Calculated properties

Compound & Symmetry & System & Method & Remark & Result & observed \\
\hline
PrClF$_{2}$ & P-3m1, no. 164 & - & r2SCAN+rVV10 & - & bulk modulus 46 GPa & - \\
actinium titanium oxide Ac$_{2}$Ti$_{3}$O$_{9}$ & P-3m1, no. 164 & - & HSE06 & - & computed band gap 3.32 eV & - \\
(0001) Y$_{4}$Rh$_{3}$O$_{4}$(OH)$_{2}$Se$_{2}$S$_{2}$ surface & P-3m1, no. 164 & - & r2SCAN+D4 & - & work function 0.87 eV & - \\
lithium zirconium nitride LiZr$_{2}$N$_{3}$ & Immm, no. 71 & - & r2SCAN & - & formation energy -1.70 eV/atom & - \\
LaOs2B2 & Fddd & - & r2SCAN+rVV10 & - & formation energy -0.49 eV/atom & - \\
PrHSe & P6$_{3}$/mmc, no. 194 & - & r2SCAN & - & formation energy -1.67 eV/atom & - \\
ScTi$_{3}$Sn$_{7}$SbO$_{16}$ & C2/m, no. 12 & - & PBEsol & - & net magnetic moment 0.00 μB/atom & - \\
Tl$_{4}$Ag$_{3}$AuTi$_{2}$Te$_{8}$ & P222, no. 16 & neutral missing Ag atom, Ag-rich & r2SCAN+rVV10 & - & formation energy 0.54 eV & - \\
RbTa2SbO8 & P2/c & (100) surface & band alignment in G0W0 (on r2SCAN's bands) & - & ionisation energy by G0W0 at the most stable face 5.06 eV; electron affinity by G0W0 0.03 eV & - \\
copper aluminum oxide CuAl$_{3}$O$_{6}$ & Cm, no. 8 & - & r2SCAN & - & volume 9.6 Å³/atom & - \\
Pr$_{3}$AsO$_{6}$ & Cc, no. 9 & - & r2SCAN & - & density 6.05 g/cm³ & - \\
CaYZnSbTe$_{2}$ & R-3m, no. 166 & - & r2SCAN & - & formation energy -1.23 eV/atom & - \\
Y$_{2}$GaSn intermetallic & P2$_{1}$/m, no. 11 & - & r2SCAN & - & mean energy of a set of vacancies 2.14 eV & - \\
(101) Zn$_{2}$PCl surface & I-42d, no. 122 & - & G0W0 from r2SCAN, with the vacuum from r2SCAN & from the mean of two faces 0.4 eV apart & ionisation energy by G0W0 6.73 eV; electron affinity by G0W0 3.42 eV & - \\
hexagonal InGaO$_{3}$ & - & - & r2SCAN & - & volume 11.5 Å³/atom & volume = 11.42 Å³/atom (diffraction) \\
gadolinium copper aluminum oxide Gd$_{3}$Cu$_{2}$Al$_{3}$O$_{12}$ & Ia-3d, no. 230 & - & r2SCAN+U & the magnetic order is undecided & largest atomic moment 6.88 μB; magnetisation 0.00 T; lead of parallel spins over the best other order -13 meV per magnetic atom & - \\
B33 HfNi & - & - & r2SCAN & - & net magnetic moment 0.00 μB/atom & - \\
(411) D8m pentamolybdenum trisilicide surface & - & - & r2SCAN & - & work function 4.35 eV & - \\
Li$_{3}$AlGeSe$_{5}$ & Pna2$_{1}$, no. 33 & - & r2SCAN & - & formation energy -1.05 eV/atom & - \\
iron(II) niobate & P4$_{2}$/mnm, no. 136 & - & r2SCAN+U & - & largest atomic moment 3.49 μB; magnetisation 0.00 T; lead of parallel spins over the best other order -3 meV per magnetic atom & FeNb2O6 (Pbcn): ordered moment = 3.87 μB (for Fe, 4.2 K) \\
LaCuTe2 & Pnma & - & r2SCAN+rVV10 & - & shear modulus 11 GPa; Young's modulus 30 GPa & - \\
UTa$_{3}$ intermetallic & Fm-3m, no. 225 & - & r2SCAN+rVV10 & - & bulk modulus 171 GPa & - \\
francium cadmium arsenide FrCdAs & P4/nmm, no. 129 & - & r2SCAN+rVV10 & - & bulk modulus 25 GPa & - \\
Sr$_{3}$GeO & P6$_{3}$/mmc, no. 194 & - & HSE06 & - & computed least direct gap 1.36 eV; computed band gap with spin-orbit coupling 1.30 eV; density 4.48 g/cm³; energy above competing phases 54 meV/atom & - \\